1. KOs2O6 [Fd-3m]: HSE06, corrected for spin-orbit coupling calculated band gap 0.00 eV; vs lab value: band gap = 0 eV (β-pyrochlore, a metal, no gap)
2. Eu2W3O12 [C2/c]: HSE06+D3 (remark: D3 may have made this false) formation enthalpy -2.46 eV per atom
3. Y3Ga5O12 [Ia-3d]: SCAN formation enthalpy -2.81 eV per atom
4. NaCl-type BaSe: HSE06+D3 average volume per atom 34.7 Å3/atom; vs lab value: volume = 35.94 Å³/atom (diffraction)
5. orthorhombic K3SbS4: revPBE frequency of the highest optical mode at Γ with LO–TO splitting 369 cm^-1
6. SnF4 [I4/mmm]: HSE06 calculated minimum direct band gap 5.99 eV
7. LaPt [Cmcm]: BLYP formation enthalpy -1.40 eV per atom; vs lab value: formation enthalpy = -199 kJ/mol (298 K, high temperature calorimetry)
8. SbSBr [Pnma]: HSEsol calculated band gap 2.35 eV; vs lab value: optical gap = 2.2 eV (approximate, light absorption)
9. CuHg(SeO3)2 [P21/c]: LDA average volume per atom 13.7 Å3/atom; vs lab value: volume = 14.51 Å³/atom (293 K, diffraction)
10. MnWO4 [P2/c]: rVV10 (remark: without LO-TO splitting) highest phonon wavenumber at q = 0 (without LO–TO splitting) 766 cm^-1; vs lab value: highest zone-centre phonon = 885 cm⁻¹ (Raman scattering)
11. NaCl-type YbAs: revPBE C33 130 GPa, C44 15.3 GPa, C66 15.3 GPa; vs lab value: C44 = 47 GPa (NaCl structure, single crystal, Brillouin scattering)
12. Mn3Ta2O8 [I41/a]: r²SCAN+U calculated band gap 2.91 eV
13. B20 FeGe [P213]: BLYP average volume per atom 13.6 Å3/atom; vs lab value: volume = 12.89 Å³/atom (diffraction)
14. rock salt TmTe [Fm-3m], 4f electrons treated as valence: revPBE (remark: the same as without the splitting, since it is a metal in revPBE) frequency of the highest optical mode at Γ with LO–TO splitting 111 cm^-1; vs lab value: zone-centre LO phonon = 146 cm⁻¹ (IR reflectivity)
15. TbScO3 [Pnma]: BEEF-vdW average volume per atom 12.7 Å3/atom; vs lab value: volume = 12.39 Å³/atom (diffraction)
16. LuCo3 [R-3m]: revPBE site-resolved spin magnetic moment of Lu 0.18 μ_B, site-resolved spin magnetic moment of Co 1.57 μ_B
17. L21 Co2TiGa: r²SCAN0 site-resolved spin magnetic moment of Co 1.75 μ_B
18. Cr3B4 [Immm]: AM05 formation enthalpy -0.54 eV per atom; vs lab value: formation enthalpy = -281.2 kJ/mol, or -0.4163 eV/atom (orthorhombic, 298 K)
19. rock salt AgBr [Fm-3m]: r²SCAN0 calculated band gap 3.11 eV; vs lab value: band gap = 2.68 eV (indirect)
20. tetragonal TiRh: r²SCAN site-resolved spin magnetic moment of Ti 0.28 μ_B
21. åkermanite (Ca2MgSi2O7): BEEF-vdW formation enthalpy -3.02 eV per atom; vs lab value: formation enthalpy = -902.3 kcal/mol (akermanite, single crystal, 298 K)
22. C15 ZrCr2 [Fd-3m]: revPBE+D3 average volume per atom 14.5 Å3/atom; vs lab value: volume = 15.65 Å³/atom (diffraction)
23. antifluorite Na2O: SCAN formation enthalpy -1.40 eV per atom; vs lab value: formation enthalpy = -99.4 kcal/mol (anti-fluorite, 298 K)
24. CeOs4P12 [Im-3]: r²SCAN0 total magnetic moment per atom 0.00 μB/atom
25. rutile CrO2 [P42/mnm]: PBE+D3 average volume per atom 9.5 Å3/atom; vs lab value: volume = 9.50 Å³/atom (diffraction)
26. Ti2SnC MAX phase [P63/mmc]: B3LYP C33 258 GPa, C44 82.7 GPa, C66 89.0 GPa
27. HoIr [Pm-3m]: SCAN (remark: 4f moments left out) total magnetic moment per atom 0.05 μB/atom
28. Ba2GdInTe5 [Cmc21]: HSEsol calculated band gap 1.31 eV
29. calcite (CaCO3): HSE06+D3 C33 91.1 GPa, C44 37.4 GPa, C66 49.0 GPa; vs lab value: C33 = 81.1 GPa (calcite, single crystal), C44 = 32.69 GPa (calcite, single crystal, 300 K), C66 = 43.3 GPa (calcite, single crystal)
30. hexagonal LaBr3: PET-MAD (a learned potential that was trained on r²SCAN), at its own relaxed structure and not DFT's average volume per atom 31.5 Å3/atom; vs lab value: volume = 30.98 Å³/atom (diffraction)
31. polydymite (Ni3S4): rVV10 formation enthalpy -0.42 eV per atom; vs lab value: formation enthalpy = -301.2 kJ/mol, or -0.446 eV/atom (298 K)
32. C15 ErPt2: revPBE+D3 average volume per atom 17.9 Å3/atom; vs lab value: volume = 18.11 Å³/atom (diffraction)